When Cs2PdI2Cl4 (I4/mmm) is calculated with r²SCAN+rVV10, the volume is 32 Å³ per atom. In experiments on it, the volume is 33.15 Å³/atom (diffraction).
We ran r²SCAN+rVV10 on K2CuNiCl6 (P21/c) and found that its formation energy per atom is -1.5 eV per atom.